DFT results

We ran PBE+U on K4NiV2O6 (C2/m) and found that its volume is 19 Å³ per atom.

When hexagonal diamond Si (P63/mmc) is calculated with GGA-PBE, the volume is 20 Å³ per atom. When Si (Fd-3m) is measured, the volume is 20.02 Å³/atom (diffraction).

When rhombohedral Zn2HfSnO6 (R3, no. 146) (+0.8% biaxial strain in the (10-10) plane) is calculated with GGA-PBE, the volume is 12 Å³ per atom.

We ran GGA-PBE on tetragonal Fe4Co3Ni (I4/mmm, no. 139) (+1.2% biaxial strain in the (100) plane) and found that its volume is 12 Å³ per atom.

When orthorhombic FeCoPdNi (Pmmm, no. 47) (+1.5% uniaxial strain along [010]) is calculated with EAM (force field), the volume is 12 Å³ per atom.

When zinc-blende GaP is calculated with GGA-PBEsol, the volume is 20 Å³ per atom. Measurements on GaP (F-43m) find a volume of 20.24 Å³/atom (diffraction).

We ran r²SCAN+D3(BJ) on cubic P2O3 (Fd-3m, no. 227) and found that its volume is 16 Å³ per atom. Measurements on P2O3 (P21/m) find a volume of 16.60 Å³/atom (diffraction).

We ran GGA-PBE on orthorhombic Fe5Ni (Cmmm, no. 65) and found that its volume is 12 Å³ per atom.

When trigonal LaBiSc2O6 (P3m1, no. 156) is calculated with GGA-PBE, the volume is 14 Å³ per atom.

We ran PET-MAD-S 1.6 (machine-learned potential) on hexagonal ScZn2Te3Cl (P-6m2, no. 187) and found that its volume is 24 Å³ per atom.

When tetragonal HfZrO4 (P-4m2, no. 115) (-1% uniaxial strain along [001]) is calculated with GGA-PBEsol, the volume is 11 Å³ per atom.

We ran GGA-PBE on trigonal TiWCN (P3m1, no. 156) and found that its volume is 10 Å³ per atom.

When rhombohedral Au4Zn (R-3m, no. 166) (-1.2% biaxial strain in the (0001) plane) is calculated with GGA-PBE, the volume is 17 Å³ per atom.

When monoclinic HfVNb2N4 (P2/m, no. 10) (-1.6% biaxial strain in the (100) plane) is calculated with DFT-LDA, the volume is 10 Å³ per atom.

We ran DFT-LDA on trigonal Cd4As2S (P3m1, no. 156) and found that its volume is 28 Å³ per atom.

When hexagonal BaHfNi4Al6 (P6/mmm, no. 191) is calculated with GGA-PBEsol, the volume is 16 Å³ per atom.

We ran MACE-MPA-0 (machine-learned potential) on tetragonal AuCuSb (P4/nmm, no. 129) (remark: doubtful: it relaxed to a cell whose proportions differ from the given one's by over 8%) and found that its volume is 19 Å³ per atom.

When orthorhombic AgSn3 (Cmmm, no. 65) is calculated with GGA-PBEsol, the volume is 24 Å³ per atom.

When rhombohedral Au3AgSn4 (R3, no. 146) (-0.5% biaxial strain in the (0001) plane) is calculated with PET-OMAD-S (machine-learned potential), the volume is 21 Å³ per atom.

When monoclinic SrZrNi4P4 (C2/m, no. 12) (at 6 GPa) is calculated with SevenNet-l3i5 (machine-learned potential), the volume is 14 Å³ per atom.

We ran GFN1-xTB (tight binding) on hexagonal NbW3S8 (P-6m2, no. 187) (-2% biaxial strain in the (0001) plane) and found that its volume is 16 Å³ per atom.

We ran GGA-PBEsol on orthorhombic Fe2Pt3AuNi2 (Pmm2, no. 25) and found that its volume is 13 Å³ per atom.

When B1 KH is calculated with GGA-PBE, the volume is 23 Å³ per atom. In the lab, it shows a volume of 23.15 Å³/atom (diffraction).

We ran DFT-LDA on rhombohedral MnFe2Al (R-3m, no. 166) and found that its volume is 11 Å³ per atom.

When tetragonal Ge5SiN8 (I-4, no. 82) (+3% biaxial strain in the (001) plane) is calculated with GGA-PBE, the volume is 12 Å³ per atom.

When CsInCl4 (P42/nmc) (at 4 GPa) is calculated with SevenNet-l3i5+D3(BJ) (machine-learned potential), the volume is 30 Å³ per atom.

When α-Al (at 1.5 GPa) is calculated with PET-OMat-S (machine-learned potential), the volume is 16 Å³ per atom. When Al (Fm-3m) at ambient pressure is measured, the volume is 16.41 Å³/atom (diffraction).

We ran GGA-PBEsol on tetragonal Cd4HgTe5 (I-4, no. 82) (+1% biaxial strain in the (001) plane) and found that its volume is 34 Å³ per atom.

When pyrite CuS2 (started as Pa-3) is calculated with PBE+D3(BJ), the volume is 16 Å³ per atom. In the lab, CuS2 (Pa-3) shows a volume of 16.17 Å³/atom (diffraction).

We ran GGA-PBEsol on CrB-type CaSi (Cmcm, no. 63) (at 6 GPa) and found that its volume is 21 Å³ per atom. In experiments on CaSi (Cmcm) at ambient pressure, the volume is 24.22 Å³/atom (diffraction).

When tetragonal RbHg2AsSe (I-4m2, no. 119) is calculated with GGA-PBE, the volume is 36 Å³ per atom.

When cubic AlPb2BiO6 (Fm-3m, no. 225) is calculated with GGA-PBE, the volume is 13 Å³ per atom.